compound	space group	case	functional	volume per atom [Å³/atom]	expt.
Co2NiSi3P6	C2	at 8 GPa	HSE06	15.2	-
anatase titanium(IV) oxide	I41/amd	-	PET-MAD-S 1.6 (machine-learned potential)	11.3	volume = 12.01 Å³/atom (diffraction)
Nb2LuK3O8	P-3m1	-	r2SCAN	17.1	-
NiMo	Pmma	-	MACE-MPA-0 (machine-learned potential)	13.1	-
SnInAgTe4	I-4	-	SCAN+rVV10	33.9	-
CaNiF6	R-3	-	r2SCAN	12.8	-
ZnP2	Pna21	-	r2SCAN	19.7	ZnP2 (P41212): volume = 19.99 Å³/atom (diffraction)
α-quartz SiO2	P3221	at 8 GPa	PBEsol	10.9	SiO2 (P3221) at ambient pressure: volume = 12.58 Å³/atom (298 K, diffraction)
Cd2Hg2Zn3Te7	R3m	-	PBEsol	31.5	-
PtNb	P4/mmm	-	MS2	15.9	-
boron monoselenide	Fmm2	-	HSE06+D3	16.6	-
NaBaTi2O6	P4/mmm	-	SevenNet-0 (machine-learned potential)	12.5	-